Simulation summary

monoclinic MgZn2O3 (C2/m) (under uniaxial strain of -0.8% in the [100] direction) was studied in DFT (LDA) (remark: doubtful), where its direction-averaged hole mass m_h (harmonic mean) equals 1.204 m0.
orthorhombic Ti3MoSi3Ge (Pmm2) ((100) biaxial strain, ε = +1.6%) was studied in DFT (LDA), where its computed band-gap energy equals 0.00 eV.
A sheet of Bi2Se3 was studied in PBEsol+D3(BJ), where its ionization energy equals 5.79 eV.
orthorhombic ScZrCo2In (Cmmm) (under an applied pressure of 2.5 GPa) was studied in DFT (LDA), where its computed band-gap energy equals 0.00 eV.
2H-CuGaO2 (P63/mmc) (+1.6% biaxial strain in the (0001) plane, other dimensions held) was studied in MACE-MPA-0+D3(BJ) (machine-learned potential) (remark: without LO-TO splitting), where its maximum zone-center phonon frequency (no LO-TO splitting) equals 665 1/cm. As measured, unstrained CuGaO2 (rhombohedral delafossite, R-3m) has a highest zone-centre phonon of 729 cm⁻¹ (Raman spectroscopy).
orthorhombic Ga2AlSb3 (Imm2) was studied in GW (G₀W₀@PBE), where its computed band-gap energy equals 0.88 eV.
Within RPBE, hexagonal ScTaSbP (P-6m2) (ordered P-6m2 structure with 5% unlike-atom pairs) is found to have a mean density of states in a window of roughly ±0.4 eV centred on E_F of 0.447 states/eV per atom.
rhombohedral AlB5N6 (R32) ((0001) biaxial strain, ε = +2%) was studied in MACE-MPA-0+D3(BJ) (machine-learned potential), where its ΔE vs. the undeformed cell equals 19.98 meV/atom and its average of the two in-plane principal stresses (tension taken as positive) equals 16.45 GPa.